{"compound": "zinc-blende InP", "space_group": "F-43m", "system": "(110) surface, 8.3 Å film", "method": "HSE06@PBE", "IP [eV]": 5.62, "experiment": "ionisation energy = 5.85 eV ((110) face, photoemission)"}
{"compound": "Al2Ga2Se3S", "space_group": "P3m1, #156", "system": "Cl_{Se} defect (site 5 of 6), sublattice concentration 1/18", "method": "PBE+D3(BJ)", "remark": "doubtful: the moment doesn't fit the electron count, so bands are partly filled on this k-mesh", "calculated largest energy gap near the Fermi level [eV]": 0.983, "calculated highest occupied to lowest unoccupied eigenvalue gap [eV]": 0.000}
{"compound": "rutile TiO2", "space_group": "P42/mnm, #136", "system": "Ga_{Ti} defect, sublattice concentration 1/8", "method": "DFT-PBE", "remark": "doubtful: it includes the strain energy of another functional's geometry", "substitution energy [eV]": 5.55}
{"compound": "RuMo", "space_group": "P-6m2, #187", "system": "(11-20) slab, film thickness 4.1 Å", "method": "DFT (LDA)", "remark": "doubtful: it includes the strain energy of another functional's geometry", "surface energy per unit area [J/m2]": 3.14}
{"compound": "CoMn", "space_group": "P-6m2, #187", "system": "(11-20) slab, film thickness 8.5 Å", "method": "DFT (LDA)", "remark": "doubtful: it includes the strain energy of another functional's geometry", "surface energy per unit area [J/m2]": 4.09}
{"compound": "Pd2GeSi", "space_group": "Pmn21", "method": "DFT-r2SCAN", "electronic DOS in a window of about ±0.2 eV centered on the Fermi energy [states/eV per atom]": 0.232}
{"compound": "Ni3Pt5Ge2Si6", "space_group": "Pm, #6", "method": "WC", "electronic DOS in a window of about ±0.4 eV centered on the Fermi energy [states/eV per atom]": 0.299}
{"compound": "SnTiSi8C10", "space_group": "Pm, #6", "method": "MACE-MPA-0+D3(BJ) (machine-learned potential)", "atomic volume [Å^3/atom]": 11.1}